{"formula": "Y2Sc2AlN5", "sg": "No. 8", "xc": "GGA-PBEsol", "volume [Å3/atom]": 12}
{"formula": "KI", "sg": "Fm-3m", "experiment": "volume 44.09 Å³/atom (diffraction)", "xc": "GGA-PBEsol", "volume [Å3/atom]": 43}
{"formula": "Fe3Co4PtNi4", "sg": "No. 25", "xc": "GGA-PBEsol", "volume [Å3/atom]": 11}
{"formula": "Hf2ZrGeO8", "sg": "R3m", "xc": "r²SCAN", "volume [Å3/atom]": 10}
{"formula": "SnSiTe", "sg": "P4/nmm", "case": "+2.4% biaxial strain in the (001) plane, other dimensions held", "xc": "rev-vdW-DF2", "remark": "doubtful", "energy difference ΔE with respect to the unstrained lattice [meV atom⁻¹]": 10.88}
{"formula": "Al2PAs", "sg": "No. 160", "case": "+3% axial strain in the [0001] direction", "xc": "PET-OMAD-S (machine-learned potential)", "energy difference ΔE with respect to the unstrained lattice [meV atom⁻¹]": 7.594, "tension-positive uniaxial stress [GPa]": 3.746}
{"formula": "WMoC", "sg": "No. 156", "xc": "revTPSS", "remark": "doubtful: it includes the strain energy of another functional's geometry", "formation energy [eV atom⁻¹]": -0.1}
{"formula": "Li3Fe3OF7", "sg": "No. 9", "xc": "PBE+U", "volume [Å3/atom]": 12}